Task: estimate the PBE+U result for cubic TiS2 (Fd-3m) (remark: doubtful: the gap is so narrow that the bands may be crossed or inverted).
Answer: calculated minimum vertical band gap 0.099 eV

Task: estimate the AM05 result for AlInGa4N6 (Cm) (+1.5% shear, axes [100] and [010]).
Answer: calculated minimum vertical band gap 1.551 eV

Task: estimate the HSE06@PBE result for Si2CO6 (C2) (at 10 GPa).
Answer: calculated minimum vertical band gap 9.009 eV

Q: What does PBE+D3(BJ) give for ordered AlSe0.75S0.25 (R3m)?
A: The calculated minimum vertical band gap is 2.208 eV.

Q: What does HSE06@PBE give for BaAlBO3F2 (P-62c) (+0.75% axial strain in the [0001] direction)?
A: The calculated minimum vertical band gap is 8.347 eV.
As measured, unstrained BaAlBO3F2 (P-62c) has an optical gap of 7.52 eV (UV absorption edge).

Task: estimate the HSE06@PBE result for ordered NaTa0.5Nb0.5S3 (R3).
Answer: calculated minimum vertical band gap 2.030 eV

Q: What does PBE+D3 give for lanthanum aluminate (Imma) (-3% biaxial strain in (001), no Poisson relaxation)?
A: The calculated minimum vertical band gap is 3.633 eV.
Experiment gives unstrained LaAlO3 (perovskite, R-3c) a band gap of 5.6 eV.

Task: estimate the revTPSS result for ordered In0.25Ga0.75P0.25As0.75 (Pm).
Answer: calculated minimum vertical band gap 0.357 eV

Task: estimate the r2SCAN meta-GGA result for GaIn6P7 (R3m) (-2.4% (0001) biaxial strain).
Answer: calculated minimum vertical band gap 1.033 eV

Task: estimate the HSE03 result for monoclinic hafnium oxide (P21/c).
Answer: calculated minimum vertical band gap 5.412 eV
Experiment gives it a smallest direct gap of 5.61 eV (monoclinic, powder, 300 K, diffuse reflectance).

Q: What does DFT (PBE) give for ordered LiGa0.5Al0.5O2 (Pc)?
A: The calculated minimum vertical band gap is 4.163 eV.

Q: What does GW (G₀W₀@PBE) give for CaSrHf2O6 (P4/mmm) (at 12 GPa)?
A: The calculated minimum vertical band gap is 5.806 eV.

Q: What does RPBE+D3 give for ordered Na0.8Li0.2Br (I4/mmm) (+1% axial strain in the [001] direction)?
A: The calculated minimum vertical band gap is 4.346 eV.

Q: What does DFT (PBE) give for ordered In0.6Al0.2Ga0.2N (Cm)?
A: The calculated minimum vertical band gap is 0.449 eV.

Q: What does HSEsol give for lead tin fluoride (P21)?
A: The calculated minimum vertical band gap is 4.613 eV.
In the lab, PbSnF4 (fluorite, Fm-3m) shows a band gap of 3.5 eV (quenched to room temperature).

Q: What does r2SCAN0 give for GeSi2N4 (I-42d)?
A: The calculated minimum vertical band gap is 5.779 eV.